First-principles data

Mo3Ru in P4/mmm, #123, on the lattice of Ta3Ru; DFT (PBEsol); density of states within about 0.2 eV of the Fermi energy: 1.290 states/eV per atom; ⟨vF⟩: 3.091 10⁵ m/s
BN in Fmm2, #42, +4.5% shear strain between [001] and [100]; GFN1-xTB (tight binding) (remark: without LO-TO splitting); highest phonon wavenumber at q = 0 (without LO–TO splitting): 1281 cm⁻¹ [lab value: unstrained BN (hexagonal, AA' stacking, P63/mmc): highest zone-centre phonon = 1367 cm⁻¹ (infrared spectroscopy)]
LaWN3 in P21/m, #11, on the lattice of YWN3; DFT (PBEsol); theoretical band-gap energy: 1.24 eV [lab value: unstrained LaWN3 (R3c): band gap = 1.2 eV (powder)]
ZnHgSeTe in P3m1, #156, +3% biaxial strain in the (001) plane, other dimensions held; DFT (r2SCAN); strain energy: 16.34 meV/atom; average of the two in-plane principal stresses (tension taken as positive): 2.817 GPa
HfTiAl2 in P4/mmm, #123; optB88-vdW; density of states within about 0.2 eV of the Fermi energy: 0.823 states/eV per atom; ⟨vF⟩: 4.051 10⁵ m/s
RbScO2 in P63/mmc, #194, at 6 GPa; DFT-LDA; theoretical band-gap energy: 3.21 eV
PrInSe2 in Amm2, #38; DFT (r2SCAN); density of states within about 0.2 eV of the Fermi energy: 0.782 states/eV per atom; ⟨vF⟩: 1.264 10⁵ m/s; DOS spin polarization near EF: 78.19 %; max. atomic spin moment ms: 2.047 μB
Ni2Si in Fm-3m, #225, on the lattice of Ir2Si; DFT (r2SCAN); average distance from each atom to its closest neighbor: 2.433 Å; average Ni-site bond length (4 nearest neighbors): 2.433 Å
GdFe2 in Fd-3m; PBEsol+SOC (remark: not the ground state); density of states within about 0.2 eV of the Fermi energy: 1.162 states/eV per atom; max. atomic spin moment ms: 6.587 μB; largest absolute orbital contribution to an atom's magnetic moment: 0.036 μB
MnGaF6 in R-3, #148; DFT (r2SCAN); magnetic moment: 0.50 μB per atom
Cd3MgS2Te2 in R3m, #160; DFT (PBEsol) (remark: without LO-TO splitting); highest phonon wavenumber at q = 0 (without LO–TO splitting): 358 cm⁻¹
MgTe2 in Pnnm, #58; DFT (PBEsol); modulus of rigidity (Hill average): 15.42 GPa; VRH Young's modulus: 41.10 GPa; Voigt-Reuss-Hill Poisson ratio ν_VRH: 0.332; aggregate compressional wave velocity VP: 3.429 km s⁻¹; aggregate shear-wave velocity VS: 1.718 km s⁻¹
Ca2CdSi in Fm-3m, #225; hybrid DFT (HSE06); mean atomic volume: 25.4 A^3/atom
Rb2SiP2 in Ibam, #72; MACE-MPA-0 (machine-learned potential); compression modulus: 32 GPa
Ni3CuAl2 in P3m1, #156; EAM (force field) (remark: doubtful: it relaxed to a cell whose proportions differ from the given one's by over 8%); min. optical phonon freq. at Γ (imag. as negative): 50.58 cm⁻¹
solid hydrogen peroxide (HO) in P41212, #92, at 4 GPa; HSE06+D3; theoretical band-gap energy: 7.37 eV
Zn3Te2Cl2 in I213, #199; DFT (PBEsol); electron band mass: 0.19 mₑ
La2Co2O3S2 in I4/mmm; PBEsol+DMFT (remark: not the ground state); maximum PM-phase persistent d-shell moment: 2.817 μB; maximum instantaneous local moment of a d shell: 2.855 μB
CaMgPd2Ga2 in P-3m1, #164; GAM (remark: doubtful: it relaxed to a cell whose proportions differ from the given one's by over 8%); enthalpy of formation: -0.52 eV/atom
L12 Pt3Ag, +0.8% uniaxial strain along [001]; hybrid DFT (HSE06); mean atomic volume: 15.6 A^3/atom [lab value: unstrained Pt3Ag (Pm-3m): volume = 14.83 Å³/atom (diffraction)]
Cs4AuI2Cl in P2/m, #10; DFT (PBEsol); enthalpy of formation: -1.38 eV/atom
Zn3TeS2 in I212121, #24; DFT (r2SCAN); theoretical band-gap energy: 1.52 eV
TlSbF4 in C2, #5, +1% biaxial strain in the (001) plane; hybrid DFT (HSE06); theoretical band-gap energy: 5.45 eV
SrRu2GeAs in I4mm; HISS (remark: without LO-TO splitting); highest phonon wavenumber at q = 0 (without LO–TO splitting): 296 cm⁻¹
Sr2Ru4Ge2AsP in Amm2, #38, +1% biaxial strain in the (100) plane; DFT (PBEsol); min. optical phonon freq. at Γ (imag. as negative): 105.5 cm⁻¹
KYSeS in C2/m, #12; DFT (PBEsol) (remark: doubtful: it relaxed to a cell whose proportions differ from the given one's by over 8%); ε(0): 12.6
Ag2CuIn in F-43m, #216; LAK; density of states within about 0.2 eV of the Fermi energy: 0.255 states/eV per atom; ⟨vF⟩: 13.84 10⁵ m/s
Mg4LaAl3 in P4/mmm, #123; PET-MAD-S 1.6 (machine-learned potential); enthalpy of formation: -0.13 eV/atom
AgCuIn2S4 in I-42m, #121; DFT (PBEsol); enthalpy of formation: -0.48 eV/atom
NiAgAl2 in Fm-3m, #225; DFT (PBEsol); min. optical phonon freq. at Γ (imag. as negative): 116.4 cm⁻¹; λep: 0.312; conduction-electron mean free path at room temperature: 16.63 nm
antiperovskite Sr3PbO in Pm-3m, #221, +2% biaxial strain in the (110) plane, other dimensions held; DFT (PBEsol); min. optical phonon freq. at Γ (imag. as negative): 58.69 cm⁻¹
MgAl2Te4 in P-42m, #111; DFT (PBEsol); min. optical phonon freq. at Γ (imag. as negative): 56.28 cm⁻¹; mean electronic dielectric constant ε∞: 7.443; directionally averaged lattice thermal conductivity κL at room temperature: 4.686 W/m·K; phonon thermal conductivity perpendicular to the c-axis at room temperature: 5.698 W/m·K; c-axis lattice thermal conductivity at room temperature: 2.661 W/m·K; lattice thermal conductivity (κxx + κyy + κzz)/3 at room temperature with one isotope per element: 4.821 W/m·K